First-principles data

[LDA] Y2PdN [Cmcm]: density = 7.18 g/cm^3, E_compound − E_competing phases = 132 meV/atom, DOS at the Fermi level = 0.64 per eV per atom
[r²SCAN+rVV10] trigonal CuCoTe₂ [No. 164]: density = 8.25 g/cm^3, cohesion energy = 3.57 eV/atom, DOS at the Fermi level = 0.356 per eV per atom
[HSE06] CuGaSnSeS3 [P1]: calculated minimum direct energy gap = 2.02 eV, calculated band gap including spin-orbit coupling = 2.00 eV, density = 4.38 g/cm^3, E_compound − E_competing phases = 35 meV/atom
[r²SCAN+rVV10] tetragonal Ta₁₇Se₃S₄ [No. 129]: formation energy = -0.6 eV/atom
[r2SCAN] beta-ZnP2 [P21/c]: incompressibility = 76 GPa [measured: bulk modulus 64.5 GPa (single crystal, ultrasonic velocities)]
[r²SCAN+rVV10] orthorhombic KLaCu₂Sb₂S₆ [No. 31]: density = 4.54 g/cm^3, E_compound − E_competing phases = 36 meV/atom, cohesion energy = 4.06 eV/atom
[r2SCAN] (211) cubic Nb₃Al₂C surface [No. 213]: specific surface energy = 2.5 J/m^2
[r2SCAN] orthorhombic RbSrCl₃ [No. 62]: calculated Eg = 6.1 eV
[r2SCAN] monoclinic CaYAlTiO₆ [No. 7] (remark: without LO-TO splitting): top zone-centre optical mode = 775 1/cm
[r2SCAN] Li2MgAl20 [I4/mmm]: calculated Eg = 0.0 eV
[r2SCAN] BiTaO4 [Pnna], neutral Bi vacancy: vacancy-induced change in total magnetic moment = 1 μ_B
[r²SCAN+rVV10] (512̄) monoclinic CuCdAlTe₃ surface [No. 8]: specific surface energy = 0.5 J/m^2